At the SevenNet-0 (machine-learned potential) level, the (110) surface of Cs2MnCl6 (Fm-3m) (7.2 Å film) shows an E$_{surf}$ of 0.10 J m⁻². At the PBEsol+DMFT level, the (100) surface of SmCoSb2 (P4/nmm) (8.6 Å film) shows a largest screened d-shell local moment in the paramagnetic phase of 0.446 Bohr magnetons, a largest equal-time local magnetic moment of any d shell of 1.453 Bohr magnetons and an effective mass enhancement of 1.457. According to r²SCAN, InAl$_{3}$Ga$_{2}$PAs$_{5}$ (Cm) has a heat of formation of -0.53 eV/atom. At the HSE level, the (100) surface plane of intermetallic RhCo$_{2}$ (P4/nmm) (10.3 Å film) shows a net magnetization of 1.66 Bohr magnetons per atom. According to LDA, the Au$_\text{Ru}$ defect in calcium ruthenium zinc boride (CaRu$_{2}$Zn$_{2}$B) (P4/mmm) (1 in 8) has a density of states within about 0.4 eV of the Fermi energy of 0.504 states/eV per atom. According to r2SCAN+D3(BJ), SrRh$_{2}$SiAs (I4mm) has a volume of 18.0 Å³ per atom. At the r2SCAN+rVV10 level, the (10$\bar{1}$0) surface plane of lanthanum iron aluminum silicide (La$_{3}$FeAl$_{3}$Si$_{2}$) (P$\bar{6}$2m) (6.1 Å film) shows a density of states within about 0.2 eV of the Fermi energy of 0.511 states/eV per atom, a spin polarization near E$_{F}$ of -30.87 % and a largest on-site spin moment of 2.623 Bohr magnetons. According to vdW-DF-C09, the Se$_\text{i}^{0}$ defect in AgCuIn$_{2}$Se$_{2}$Te$_{2}$ (C2) (32-atom cell) has a calculated gap between the highest occupied and lowest unoccupied levels of 0.070 eV. At the TM level, the Na$_\text{Ca}$ defect in intermetallic Ca$_{2}$Pd$_{3}$AuAl$_{4}$ (P$\bar{4}$m2) (1 in 8) shows a density of states within about 0.4 eV of the Fermi energy of 0.470 states/eV per atom. At the r2SCAN+rVV10 level, the (100) surface plane of intermetallic TaPt (Pmma) (11.5 Å film) shows a work function of 5.02 eV. At the PBEsol+D3(BJ) level, the Li$_\text{i}^{0}$ defect in Ga$_{2}$Al$_{4}$AsSb$_{5}$ (Pmm2) (24-atom cell, from the pure elements) (remark: doubtful: it includes the strain energy of another functional's geometry) shows an energy of formation of -0.18 eV. At the HSE level, the (110) surface plane of intermetallic RuSn (Pm$\bar{3}$m) (4.5 Å film) shows a work function of 4.54 eV. At the r2SCAN+rVV10 level, BN (P$\bar{6}$m2) shows a volume of 8.7 Å³ per atom. In experiments on BN (F-43m), the volume is 5.91 Å³/atom (diffraction). At the HSE03 level, the (100) surface of LaNi4Zn2 (I4/mmm) (9.3 Å film) shows a density of states within about 0.2 eV of the Fermi energy of 0.473 states/eV per atom. According to r²SCAN, a neutral B interstitial in Zr5Rh2Pt (Fmmm) (32-atom cell, from the pure elements) has an energy of formation of -0.21 eV. At the HSE level, the V$_\text{O}^{0}$ defect (4-fold site) in barium lanthanum zirconium oxide (Ba$_{2}$LaZrO$_{6}$) (C2/m) (30-atom cell) shows a density of states within about 0.4 eV of the Fermi energy of 0.694 states/eV per atom. At the GGA-PBEsol level, YSc4AlN6 (P3m1) shows a bulk modulus B$_{0}$ of 208 GPa. At the HSE level, the Ge$_\text{Li}$ defect in ilmenite-type LiNbO$_{3}$ (R$\bar{3}$) (1 in 8) shows a calculated largest gap near E$_{F}$ of 2.792 eV, a calculated gap between the highest occupied and lowest unoccupied levels of 0.000 eV, a total spin magnetic moment of the cell of 1 Bohr magnetons and a largest on-site spin moment of 0.096 Bohr magnetons. In the lab, undoped LiNbO3 (R3c) shows a band gap of 4.0 eV (approximate value). At the r²SCAN level, Mo substituting for Mg in MgLa2GeO6 (R-3) (1 in 4) shows a total spin magnetic moment of the cell of 2 Bohr magnetons and a largest on-site spin moment of 1.259 Bohr magnetons. At the HSE level, the (100) surface plane of intermetallic LiSrBi (P4/nmm) (12.0 Å film) shows a valence band maximum below the vacuum level of 3.68 eV. At the GGA-PBEsol level, the (110) surface plane of intermetallic Rh$_{4}$PdAl$_{5}$ (P4/mmm) (4.2 Å film) shows a density of states within about 0.2 eV of the Fermi energy of 0.613 states/eV per atom. At the WC level, the (110) surface plane of intermetallic Ti$_{3}$Ru (P4/mmm) (4.3 Å film) shows a density of states within about 0.2 eV of the Fermi energy of 1.337 states/eV per atom. At the r2SCAN+D3(BJ) level, Hf$_{2}$ZrS$_{5}$Te (P1) (remark: doubtful) shows a conduction-band effective mass of 0.61 m₀. According to GGA-PBEsol, the (10-11) surface of La2Pd6In (P-3m1) (15.5 Å film) has a calculated electronic band gap of 0.00 eV.